crystal, symmetry, case, experiment, theory, remark, result
SnGePCl, -, "sheet, +2.25% biaxial strain in its plane", -, DFT (PBEsol), -, average nearest-neighbour interatomic distance 2.502 angstrom; geometric thickness (center to center of the outermost atoms) 8.178 angstrom; distance from germanium to the closest atom in its first coordination shell 2.432 angstrom; longest Ge bond length in the first coordination shell 2.549 angstrom
HfSnS3Se, P3m1, -, -, GW (G0W0@LDA), -, "calculated direct gap Eg,dir 1.938 eV"
Mg2EuCu9, P63/mmc, -, -, r2SCAN+D3(BJ), -, highest spin moment of any atom 6.662 μB
lanthanum scandate, P3m1, -, -, r2SCAN meta-GGA, -, direction-averaged hole mass mh (harmonic mean) 1.984 m₀
RhCd2, P4/mmm, -, -, DFT (PBEsol), -, enthalpy of formation -0.10 eV/atom
RuCoAl2, P4/mmm, +2% [110] uniaxial strain, -, DFT (PBEsol), -, lattice parameter a 4.129 angstrom; unit cell dimension c 2.932 angstrom; D_calc 7.109 g/cm^3; average nearest-neighbour interatomic distance 2.532 angstrom; distance from aluminum to the closest atom in its first coordination shell 2.532 angstrom; longest Al bond length in the first coordination shell 2.532 angstrom
SrCaTi2O6, I-42m, -, -, TPSS, -, enthalpy of formation -3.20 eV/atom
ordered CaTe0.75Se0.25, Pm-3m, -, -, SevenNet-0 (machine-learned potential), -, mean atomic volume 31.4 Å³/atom
InPS4, I-4, at 4 GPa, "InPS4 (tetragonal, I-4) at ambient pressure: a = 5.623 Å, density 3.16 g/cm³", DFT (PBE), -, lattice parameter a 5.463 angstrom; unit cell dimension c 8.981 angstrom; D_calc 3.396 g/cm^3; average nearest-neighbour interatomic distance 2.119 angstrom; distance from phosphorus to the closest atom in its first coordination shell 2.046 angstrom; longest P bond length in the first coordination shell 2.046 angstrom
beta-indium monoselenide, P63/mmc, -, -, PBE+D3(BJ), -, softest optical mode frequency at q = 0 (negative if unstable) 10.53 cm-1
TiGe2O6, C2, biaxially strained by -3% in the (010) plane, -, HSE06 hybrid DFT, -, "calculated direct gap Eg,dir 5.993 eV"
Hf2Nb3N5, R-3m, at 20 GPa, -, DFT (PBEsol), -, mean density of states in a window of roughly ±0.2 eV centred on EF 0.362 states/eV per atom
D022 VPt3, I4/mmm, -, "saturation moment per atom 0.025 μB (4.2 K, high-field magnetization to 150 kOe)", PW91, not the ground state, magnetization M 0.17 μ_B/atom
CuIn2, P-3m1, pressure: 1 GPa, -, RPBE, -, mean density of states in a window of roughly ±0.2 eV centred on EF 0.352 states/eV per atom; avg. Fermi velocity vF 10.67 10⁵ m/s
Ni3SeO6, R3, -, -, DFT (PBEsol), -, highest spin moment of any atom 1.365 μB
Sr2TiNbO6, P4/mmm, -2.4% [001] uniaxial strain, -, DFT (PBEsol), -, mean density of states in a window of roughly ±0.2 eV centred on EF 0.189 states/eV per atom; total energy per atom referenced to zero strain 8.002 meV per atom; axial stress under uniaxial loading (tensile positive) -8.750 GPa
BeZnTe2, P3m1, -, -, GW (G0W0@PBE), -, "calculated direct gap Eg,dir 2.882 eV"
GdLaSi4, I-4m2, -, -, MACE-MPA-0 (machine-learned potential), -, Voigt–Reuss–Hill shear modulus 41.93 GPa; VRH Young's modulus 108.2 GPa; single-crystal elastic constant C11 112.5 GPa; single-crystal elastic constant C12 71.98 GPa; single-crystal elastic constant C13 65.63 GPa; single-crystal elastic constant C33 147.2 GPa
GeBi2Se2Te2, R-3m, -, -, rVV10, -, enthalpy of formation -0.07 eV/atom
rocksalt lithium chloride, -, -, volume 17.00 Å³/atom (diffraction), r2SCAN meta-GGA, doubtful, mean atomic volume 16.8 Å³/atom
copper, Fm-3m, -, "shear modulus 45 GPa (approximate), Young's modulus 123 GPa (fcc), C11 168.4 GPa (single crystal, 300 K), C12 121 GPa (fcc, single crystal), C44 75.3 GPa (cubic, single crystal, 298 K, adiabatic)", GFN1-xTB (tight binding), -, Voigt–Reuss–Hill shear modulus 18.67 GPa; VRH Young's modulus 51.55 GPa; single-crystal elastic constant C11 87.10 GPa; single-crystal elastic constant C12 64.51 GPa; single-crystal elastic constant C44 26.13 GPa
TiTa2Si6, C222, -1% [010] uniaxial strain, -, r2SCAN meta-GGA, -, mean density of states in a window of roughly ±0.2 eV centred on EF 0.221 states/eV per atom; total energy per atom referenced to zero strain 1.665 meV per atom; axial stress under uniaxial loading (tensile positive) -3.762 GPa
Hf4ZrTa5Si6, P3, -, -, DFT (PBE), -, calculated VBM–CBM gap 0.00 eV
L10 CoPt, -, -, "a = 2.691, c = 3.684 Å (diffraction); CoPt (phase not stated): density 15.74 g/cm³ (annealed, partially ordered)", DFT (PBE), -, lattice parameter a 2.691 angstrom; unit cell dimension c 3.726 angstrom; D_calc 15.63 g/cm^3; average nearest-neighbour interatomic distance 2.663 angstrom